With r²SCAN, we obtain for the (001) surface of CoTe [P4/nmm] a surface formation energy of 0.10 J m⁻².
Calculations on orthorhombic Au$_2$LiSb [Pmmn, #59] with r²SCAN yield a r.m.s. velocity on the Fermi surface of 6.99 10⁵ m/s, an a-axis plasma frequency of 3.74 eV, a b-axis plasma energy ħω_p of 3.15 eV and a c-axis plasma energy ħω_p of 4.16 eV.
Measurements on Os2Nd (P63/mmc) find a saturation moment per atom of 0.467 μB (MgZn2 type, 0 K). Calculations on hexagonal Os$_2$Nd [P6$_3$/mmc, #194] with r²SCAN (remark: 4f moments left out) yield a magnetic moment of 0.00 Bohr magnetons per atom.
As measured, DyBi2O4Cl (P4/mmm) has a volume of 16.52 Å³/atom (diffraction). With HSE06, we obtain for DyBi2O4Cl [P4/mmm] an atomic volume of 16.7 Å³/atom.
With the bands' velocities (r²SCAN, with PBEsol's spin-orbit correction), we obtain for cubic TaBaO$_3$ [Pm$\bar{3}$m, #221] (spin-orbit: if heavy) a Drude plasma frequency from r2SCAN, SOC-corrected where applicable of 4.75 eV.
With r²SCAN, we obtain for tetragonal Cu$_2$TlRbGe$_2$S$_6$ [P4cc, #103] (temperature: 300) a four-phonon contribution to the total scattering rate of heat-carrying phonons at 300 K (BTE, r2SCAN) of 21.2 % and a Λ$_{50}$ at 300 K (phonon BTE, r2SCAN) of 3.8 nm.
With r²SCAN, we obtain for monoclinic GaZnGeN$_3$ [P2$_1$, #4] (temperature: 300) a κ$_{ph}$ ∥ c (300 K, BTE, r2SCAN) of 74.88 W/(m·K).
With r²SCAN, we obtain for monoclinic HgCu$_2$SiSe$_3$S [Cm, #8] a modulus of rigidity of 27 GPa and an elastic modulus of 71 GPa.
With PBEsol, we obtain for tetragonal Ta$_4$Ge$_3$As$_5$ [P$\bar{4}$2m, #111] a magnetic moment of 0.00 Bohr magnetons per atom.
With r²SCAN, we obtain for a (011)-oriented monoclinic Sn$_5$AlYCa$_2$Sr$_3$O$_{18}$ surface [P2$_1$/m, #11] an ionization potential of 4.78 eV.
With r²SCAN, we obtain for cubic Tc$_2$Y [P2$_1$3, #198] (without spin polarization) a formation enthalpy of -0.14 eV atom⁻¹.
Calculations on orthorhombic SnAlF$_5$ [P2$_1$2$_1$2$_1$, #19] with r²SCAN, of the electrons alone, at long wavelengths yield a refraction index of 1.600 and an optical birefringence of 0.010.
Calculations on Zn2AsN3 [Imm2] with r²SCAN yield a K$_0$ of 167 GPa.
Calculations on Sc3HfN3 [I-43m] with r²SCAN yield a calculated bandgap energy of 0.00 eV.
Calculations on rhombohedral Be$_3$Si$_4$CN$_6$ [R3, #146] with r²SCAN yield a modulus of rigidity of 186 GPa and an elastic modulus of 440 GPa.
With r²SCAN, we obtain for Zr2Nb3MoB12 [P6/mmm] a K$_0$ of 280 GPa.
With BSE on r²SCAN, we obtain for SbNOF6 [P-1, no. 2] a linear dichroism in O K-edge XAS of 15.33 Mb and a Bethe-Salpeter exciton binding energy E$_b$ of the first O 1s absorption peak of 7.8 eV.
Calculations on NaBaHgBi [F-43m] with r²SCAN+rVV10 yield a calculated bandgap energy of 0.96 eV.
Calculations on orthorhombic SnMn$_3$ [Cmcm, #63] with r²SCAN yield a calculated density of 7.09 g cm⁻³, a cohesive energy (E$_{coh}$) of 3.27 eV atom⁻¹ and a D(E$_F$) of 0.874 per eV per atom.
Calculations on orthorhombic PdSc$_2$Th [Cmcm, #63] with r²SCAN yield a calculated density of 7.42 g cm⁻³, a cohesive energy (E$_{coh}$) of 4.94 eV atom⁻¹ and a D(E$_F$) of 1.039 per eV per atom.
With r²SCAN, we obtain for orthorhombic GaCuYSi [Cmcm, #63] a calculated density of 5.95 g cm⁻³, a decomposition energy ΔE$_d$ (compound minus competing phases) of 9 meV atom⁻¹, a cohesive energy (E$_{coh}$) of 4.56 eV atom⁻¹ and a D(E$_F$) of 0.25 per eV per atom.
Calculations on a (100)-oriented tetragonal silicon disulfide surface [I$\bar{4}$, #82] with r²SCAN yield a surface formation energy of 0.25 J m⁻².
With phonons at Γ and the response to a field (r²SCAN), we obtain for tetragonal CdCe$_2$N$_2$Se$_2$ [P4$_2$/nmc, #137] a static relative permittivity supplied to AMSET of 34.2 and a ħω_po of 35 meV.
Calculations on Na3Pd [Pnma] with r²SCAN yield a calculated bandgap energy of 0.00 eV.
Calculations on a (20$\bar{2}$1)-oriented hexagonal Ir$_2$B surface [P6$_3$/mmc, #194] with r²SCAN yield a surface formation energy of 2.13 J m⁻².
Calculations on tetragonal Zn$_2$GeAs$_2$I$_2$ [P$\bar{4}$m2, #115] with r²SCAN+rVV10 yield an atomic volume of 27.8 Å³/atom.
With r²SCAN, we obtain for tetragonal strontium ferrate(VI) [I4$_1$/a, #88] a calculated density of 4.18 g cm⁻³, a decomposition energy ΔE$_d$ (compound minus competing phases) of 69 meV atom⁻¹ and a cohesive energy (E$_{coh}$) of 4.81 eV atom⁻¹.
Calculations on CsZnSb [I4/mmm] with r²SCAN+rVV10 yield an atomic volume of 51.8 Å³/atom.
Calculations on trigonal LiSiSe [P$\bar{3}$m1, #164] with r²SCAN+rVV10 yield a magnetic moment of 0.00 Bohr magnetons per atom.
With r²SCAN+rVV10, we obtain for Hf$_2$BTe MAX phase a magnetic moment of 0.00 Bohr magnetons per atom.
Calculations on monoclinic As$_2$Te$_2$Se [P2$_1$/c, #14] (temperature: 600, bands: hse06, carriers: electrons, doping: 19) with strained cells' stresses (r²SCAN+rVV10) yield a P-wave modulus M as provided to AMSET of 36 GPa.
With r²SCAN, we obtain for monoclinic SnMgAg$_2$O$_4$ [C2/m, #12] an atomic volume of 13.4 Å³/atom.